Calculations on PbCaHfSnO6 (space group F-43m, no. 216) with HSE06@PBE yield a computed band gap Eg of 4.94 eV.
With EAM (force field), we obtain for TaW7 (space group Cmmm, no. 65) a lowest ω_opt(Γ) (< 0 if imaginary) of 45.40 cm-1.
Calculations on Hf4Zn3 (space group P6/mmm) (on the lattice of Hf4Al3) with PBEsol yield a nearest-neighbor distance averaged over all atoms of 2.759 angstrom and an avg. NN distance at the Zn site (12 neighbors) of 2.909 angstrom.
With MACE-MPA-0 (machine-learned potential), we obtain for VTaNbC3 (space group P3m1, no. 156) a lowest ω_opt(Γ) (< 0 if imaginary) of 111.8 cm-1.
With PBEsol, we obtain for rhombohedral In2O3 an average volume per atom of 12.8 A^3/atom. When it is measured, the volume is 12.61 Å³/atom (diffraction).
With LDA, we obtain for ZrHfO4 (space group R-3m) a ΔHf of -3.91 eV per atom.
With MACE-MPA-0 (machine-learned potential), we obtain for KLaSn2O6 (space group I-42m) (-2.25% biaxial strain in the (001) plane) an average volume per atom of 13.3 A^3/atom.
With PBEsol, we obtain for GeSiCSn (space group P3m1) (remark: doubtful: it includes the strain energy of another functional's geometry) a ΔHf of 0.46 eV per atom.
With PBE, we obtain for Pb2TeSe (space group Pmc2_1, no. 26) (remark: doubtful: it includes the strain energy of another functional's geometry) a ΔHf of -0.45 eV per atom.
With HSE06@PBE, we obtain for W2MoO9 (space group P-3m1) (+2.4% biaxial strain in the (11-20) plane) a computed minimum direct band gap of 2.148 eV.
Calculations on cubic BaTiO3 (biaxially strained by +0.8% in the (110) plane) with CHGNet 0.3.0 (machine-learned potential) yield a strain energy of 1.586 meV per atom and an avg. in-plane stress (+ = tension) of 2.394 GPa.
Calculations on BAs (space group Fm-3m, no. 225) with GFN1-xTB (tight binding) yield an average DOS within approximately ±0.2 eV of the Fermi level of 0.363 states/eV per atom, a mean carrier speed at the Fermi energy of 11.32 10⁵ m/s and an energy relative to zinc blende of 902.2 meV per atom.
Calculations on Ga4PbSi (space group R3m, no. 160) with MACE-MPA-0 (machine-learned potential) yield a K0 of 40 GPa.
With PBEsol, we obtain for NiZnSe2 (space group R-3m, no. 166) a lowest ω_opt(Γ) (< 0 if imaginary) of 96.19 cm-1.
With EAM (force field), we obtain for alpha-Fe ([001] axis strained by -3.6%, remaining dimensions unchanged) a strain energy of 11.46 meV per atom and a σ (uniaxial, tension positive) of -8.549 GPa.
Calculations on HfTi2VO8 (space group P2) (+2% uniaxial strain along [010]) with PET-OMat-S (machine-learned potential) yield an average volume per atom of 12.4 A^3/atom.